Computed values

When In₂Al₂N₃Sb in Pm (biaxially strained by +3% in the (100) plane, cell otherwise fixed) is calculated with r²SCAN, the N(E) within ~0.2 eV of E_F is 0.113 states/eV per atom, the E_strain is 22.18 meV/atom and the average of the two in-plane principal stresses (tension taken as positive) is 6.654 GPa.
We ran HSE06 on Y2Rh3Cu in R-3m and found that its N(E) within ~0.2 eV of E_F is 0.588 states/eV per atom.
We ran vdW-DF3-opt2 on Sc₃GeO in Pm3̄m (in the unit cell of Sc₃SnO) and found that its N(E) within ~0.2 eV of E_F is 1.014 states/eV per atom.
When full-Heusler ScPd₂Sn is calculated with GGA-PBEsol, the N(E) within ~0.2 eV of E_F is 0.472 states/eV per atom, the mean Fermi speed is 4.991 10⁵ m/s, the orientationally averaged unscreened plasma frequency is 4.363 eV and the (ρλ)_avg over directions is 14.13 10⁻¹⁶ Ω m².
We ran LDA on TaW₇ in P4/mmm (remark: doubtful) and found that its N(E) within ~0.2 eV of E_F is 0.372 states/eV per atom.
When Mg₂YAg in F4̄3m is calculated with GGA-PBEsol, the N(E) within ~0.2 eV of E_F is 0.599 states/eV per atom, the mean Fermi speed is 4.122 10⁵ m/s, the Hill shear modulus is 25.48 GPa, the VRH-averaged elastic modulus E is 66.42 GPa, the c11 is 74.00 GPa and the c12 is 47.51 GPa.
We ran optB88-vdW on HfNbZnC in P3̄m1 and found that its N(E) within ~0.2 eV of E_F is 0.635 states/eV per atom.
We ran HSE12 on Cu₃In in I4/mmm (in the unit cell of Cu₃Al) and found that its N(E) within ~0.2 eV of E_F is 0.204 states/eV per atom and its mean Fermi speed is 15.87 10⁵ m/s.
When In₂S in Cmcm (biaxially strained by -4.5% in the (001) plane, cell otherwise fixed) is calculated with HSE06, the N(E) within ~0.2 eV of E_F is 0.174 states/eV per atom, the E_strain is 46.78 meV/atom and the average of the two in-plane principal stresses (tension taken as positive) is -7.667 GPa.
When antiperovskite La3InO in Pm-3m is calculated with r2SCAN+D4, the N(E) within ~0.2 eV of E_F is 0.582 states/eV per atom.
We ran AM05 on C15 NbCr2 in Fd-3m (+1.6% uniaxial strain along [001]) and found that its N(E) within ~0.2 eV of E_F is 1.161 states/eV per atom, its E_strain is 1.848 meV/atom and its uniaxial stress (+ tensile, − compressive) is 2.860 GPa.
We ran LDA on Zr₃S₄Te₂ in P3̄m1 (+0.5% isotropic strain within the (0001) plane) and found that its N(E) within ~0.2 eV of E_F is 0.272 states/eV per atom, its E_strain is 0.347 meV/atom and its average of the two in-plane principal stresses (tension taken as positive) is 0.513 GPa.
Experimentally, ReO3 (Pm-3m) has a plasma energy of 5.5 eV. We ran GGA-PBEsol on cubic ReO3 in Pm-3m and found that its N(E) within ~0.2 eV of E_F is 0.212 states/eV per atom, its mean Fermi speed is 8.953 10⁵ m/s, its orientationally averaged unscreened plasma frequency is 5.834 eV and its (ρλ)_avg over directions is 12.92 10⁻¹⁶ Ω m².
When TaCuGa2 in P4/mmm is calculated with r²SCAN, the N(E) within ~0.2 eV of E_F is 0.206 states/eV per atom, the mean Fermi speed is 7.925 10⁵ m/s, the Hill shear modulus is 83.57 GPa, the VRH-averaged elastic modulus E is 213.5 GPa, the c11 is 256.9 GPa and the c12 is 110.2 GPa.
When Mn₂CoSn in F4̄3m (-2% isotropic strain within the (111) plane) is calculated with HSE06, the N(E) within ~0.2 eV of E_F is 0.225 states/eV per atom, the E_strain is 9.241 meV/atom and the average of the two in-plane principal stresses (tension taken as positive) is -5.163 GPa.
We ran r²SCAN on In₃BAsSb₃ in R3m and found that its N(E) within ~0.2 eV of E_F is 0.068 states/eV per atom.